Formula & Symmetry & System & Functional & Remark & Result & experiment \\
\hline
rutile GeO2 & - & under 7.5 GPa & PBE+D3 & - & calculated band gap E_g 1.45 eV & GeO2 (rutile, P42/mnm) at ambient pressure: optical gap = 5.35 eV (direct-allowed transition) \\
orthorhombic Fe2Ru3Ni3 & Pmmm & uniaxially strained by +1.2% along [010] & PBEsol & - & cell volume per atom 11.8 Å³/atom & - \\
hexagonal AlTaS4 & P-6m2 & - & PBE+D3(BJ) & - & heat of formation -0.88 eV atom⁻¹ & - \\
Li2Co3TaO8 & R-3m & - & PBE & - & lowest optical-branch frequency at the BZ center (negative for an imaginary mode) 53.27 cm^-1 & - \\
SnO2 & Fd-3m & - & PBE & - & incompressibility 76 GPa & SnO2 (rutile, P42/mnm): bulk modulus = 211.73 GPa (298 K, isothermal, Hill average from single-crystal constants, ultrasonic pulse) \\
trigonal Al3N2Sb & P3m1 & - & PBEsol & doubtful: the cell is unstable against strain in DFT & single-crystal elastic constant C11 232.7 GPa; single-crystal elastic constant C12 99.64 GPa; single-crystal elastic constant C13 34.61 GPa; single-crystal elastic constant C33 97.08 GPa; single-crystal elastic constant C44 -50.11 GPa & - \\
tetragonal SbTiO3 & P4mm & - & r2SCAN & not the ground state & magnetization M 0.00 μB/atom & - \\
orthorhombic GeSnO3 & Amm2 & - & RPBE & - & conduction-band effective mass 0.36 m_e & - \\
orthorhombic In3N2As & Imm2 & - & PBEsol & - & distance from arsenic to the furthest atom in its first coordination sphere 2.615 Å & - \\
rhombohedral In2GaAlO6 & R3 & - & SevenNet-0 (machine-learned potential) & - & cell volume per atom 11.1 Å³/atom & - \\
NaBiZr2O6 & P4mm & - & HSE06@PBE & - & calculated lowest direct band-gap energy E_dir 4.434 eV & - \\
rhombohedral Li2VNbO6 & R-3 & - & PBE & - & heat of formation -2.37 eV atom⁻¹ & - \\
tetragonal SrPbTi2O6 & I-42m & under 4 GPa & MACE-MPA-0 (machine-learned potential) & - & cell volume per atom 12.1 Å³/atom & - \\
tetragonal Cs2RbI3 & I4/mmm & uniaxially strained by +1.5% along [001] & PBE & without LO-TO splitting & highest phonon wavenumber at q = 0 (without LO–TO splitting) 62 cm^-1 & - \\
Ga2BAl3N6 & P31m & -2% biaxial strain in the (0001) plane & PBEsol & - & cell volume per atom 9.5 Å³/atom & - \\
MgSnO2 & P4mm & at 2 GPa & PBEsol+D3 & - & cell volume per atom 15.6 Å³/atom & - \\
tetragonal BaS3 & P-421m & - & PBEsol & without LO-TO splitting & highest phonon wavenumber at q = 0 (without LO–TO splitting) 456 cm^-1 & - \\
trigonal Y2O3 & P-3m1 & with the lattice vectors of La2O3 & HSE06@PBE & - & calculated band gap E_g 4.87 eV & unstrained Y2O3 (cubic, Ia-3): band gap = 5.6 eV \\
trigonal ordered HgS0.5Te0.5 & P3m1 & - & PBEsol & - & mass density 7.768 g/cm3; average nearest-neighbor distance 2.621 Å; length of lattice vector a 4.383 Å; cell length c 7.206 Å; average Hg-site bond length (4 nearest neighbors) 2.695 Å & - \\
RuTe2 & Pa-3 & +1% biaxial strain in the (001) plane & PET-OMat-S (machine-learned potential) & without LO-TO splitting & highest phonon wavenumber at q = 0 (without LO–TO splitting) 216 cm^-1 & unstrained RuTe2 (Pa-3): highest zone-centre phonon = 247 cm⁻¹ (single crystal, 80 K, far-infrared reflectance peak) \\
cubic V6SnSb & Pm-3 & -1% isotropic strain within the (110) plane & PBE & - & cell volume per atom 15.0 Å³/atom & - \\
hexagonal Gd2O3 & P-3m1 & -3% uniaxial strain along [11-20] & r2SCAN & - & conduction-band effective mass 2.50 m_e & - \\
rhombohedral ordered SnSe0.2Te0.8 & R-3m & -0.5% isotropic strain within the (0001) plane & PBEsol & - & length of lattice vector a 4.379 Å; cell length c 54.05 Å; mass density 6.564 g/cm3; average nearest-neighbor distance 3.091 Å; minimum first-shell distance around Sn 2.995 Å; distance from tin to the furthest atom in its first coordination sphere 3.136 Å & - \\
orthorhombic ScB7P8 & Pmm2 & - & PBE+D3(BJ) & - & cell volume per atom 15.5 Å³/atom & - \\